Computed values

Calculations on LiPOS in P3m1 (on the lattice of LiVOS) with PBEsol yield a mean distance to the nearest neighbour of 2.119 Å and a mean distance from the P site to its 7 nearest neighbours of 2.227 Å. Calculations on WSSe in Cm (uniaxially strained by -1.5% along [010]) with PBE+D3(BJ) yield a hole mass (harmonic mean over directions) of 0.779 m_e, an energy relative to the unstrained cell of 2.918 meV/atom and a uniaxial stress, positive in tension of -3.388 GPa. With PBEsol, we obtain for Sr₃BPO₃ in P6₃/mmc a volume of 18.6 Å³/atom. In the lab, it shows a volume of 19.02 Å³/atom (diffraction). Calculations on cubic pyrochlore scandium pyrogermanate (under biaxial strain of -1.6% in the (111) plane) with PBEsol yield a volume of 9.9 Å³/atom. Calculations on CaHfAg₂Sn₄ in P4/mmm (uniaxially strained by -0.5% along [110]) with PBEsol yield a lattice constant a of 4.525 Å, a lattice constant c of 8.553 Å, a density of 8.621 g/cm³, a mean distance to the nearest neighbour of 3.079 Å, a shortest distance from Ag to its first shell of neighbours of 3.044 Å and a longest distance from Ag to its first shell of neighbours of 3.209 Å. Calculations on TiSn2S4Se2 in P-3m1 (-1.6% biaxial strain in the (0001) plane) with PBE+D3(BJ) yield a lattice constant a of 3.579 Å, a lattice constant c of 17.60 Å, a density of 4.860 g/cm³, a mean distance to the nearest neighbour of 2.550 Å, a shortest distance from Sn to its first shell of neighbours of 2.561 Å and a longest distance from Sn to its first shell of neighbours of 2.662 Å. With SevenNet-0 (machine-learned potential), we obtain for RuNbO4 in Cmmm a volume of 11.6 Å³/atom. With PBE+D3(BJ), we obtain for VWS₃Se in P3m1 a volume of 17.5 Å³/atom. With PBEsol, we obtain for tin(II) sulfide in Pnma (under biaxial strain of -1.6% in the (010) plane) a lowest optical phonon at the zone centre (negative if imaginary) of 38.80 cm⁻¹. Calculations on SrTi₂PbO₆ in P4/mmm (at 2 GPa) with r2SCAN yield a lattice constant a of 3.912 Å, a lattice constant c of 7.830 Å, a density of 6.742 g/cm³ and a mean distance to the nearest neighbour of 2.114 Å. Calculations on Ga2InN3 in R3 (+0.8% uniaxial strain along [0001]) with r2SCAN yield an electron effective mass of 0.12 m_e. Calculations on ScGaAl₂O₆ in R3 (uniaxially strained by +1% along [0001]) with PBEsol (remark: doubtful) yield a hole mass (harmonic mean over directions) of 4.073 m_e. With PBE, we obtain for GeSi₆C₆Sn in R3m (uniaxially strained by +1% along [112̄0]) a volume of 12.5 Å³/atom. Calculations on Mn2CoAgSb2 in R3m with PET-OMat-S (machine-learned potential) yield an elastic constant C44 of 36.14 GPa. Calculations on ZrTi₃O₈ in P2/m with HSE06 yield a theoretical smallest direct gap of 3.587 eV. Calculations on ThAu₂ in P6/mmm (at 3 GPa) with AM05 yield a volume of 21.3 Å³/atom. As measured, ThAu2 (P6/mmm) at ambient pressure has a volume of 22.25 Å³/atom (diffraction). Calculations on HfMo₂C₂Si in P3m1 with r2SCAN (remark: doubtful: it includes the strain energy of another functional's geometry) yield a formation energy of -0.22 eV/atom. Calculations on titanium dichloride in P3̄m1 (at 0.5 GPa) with PBE+D3(BJ) yield a change in volume of -1.614 %. Calculations on Ga₃NSb₂ in I4̄m2 with PBE yield a volume of 23.3 Å³/atom. Calculations on chromium thiophosphate in C2/m (under biaxial strain of -1.5% in the (001) plane) with LDA yield a volume of 18.4 Å³/atom. When unstrained CrPS4 (C2) is measured, the volume is 20.16 Å³/atom (diffraction). With PBE, we obtain for scandium niobate in P2₁/c a theoretical smallest direct gap of 2.368 eV. In the lab, ScNbO4 (monoclinic wolframite-type, P2/c) shows a band gap of 4.8 eV (powder, UV-vis diffuse reflectance). Calculations on SnSiO4 in P63mc with r2SCAN+rVV10 yield a formation energy of -2.15 eV/atom. With PBEsol, we obtain for Tl₂BrCl in P4/mmm a formation energy of -0.93 eV/atom. With SevenNet-0 (machine-learned potential), we obtain for VFe2Al in Fm-3m a formation energy of -0.43 eV/atom. Calculations on W2Se3Te in P-6m2 (P3m1 order with 15% unlike pairs) with PET-MAD-S 1.6+D3(BJ) (machine-learned potential) yield a volume of 21.8 Å³/atom. Calculations on a nanosheet of H₂CdO₂ (biaxial strain ε∥ = +1%) with HSE06@PBE yield an ionization potential of 5.75 eV. With LDA, we obtain for PZT 50/50 in P4/mmm a volume of 12.8 Å³/atom. With GFN1-xTB (tight binding), we obtain for GeSi₅ in Pmma a hole mass (harmonic mean over directions) of 0.273 m_e. With PBE+D3(BJ), we obtain for selenium in P3₁21 (remark: without LO-TO splitting) a highest zone-center phonon of 203 cm-1. In the lab, it shows a highest zone-centre phonon of 237 cm⁻¹ (Raman-active A1 mode). Calculations on Sn5Ge5Si6 in Cm (+1.5% biaxial strain in the (001) plane) with PET-OMat-S (machine-learned potential) yield a volume of 26.6 Å³/atom. With SevenNet-0 (machine-learned potential), we obtain for goethite (HFeO₂) (under biaxial strain of +3% in the (010) plane) an energy relative to the unstrained cell of 10.34 meV/atom and a mean in-plane stress, positive in tension of 5.806 GPa. With HSE06, we obtain for huntite-type LaFe₃B₄O₁₂ (under biaxial strain of +1.5% in the (0001) plane) (remark: not the ground state) a largest spin moment on one atom of 4.285 μB.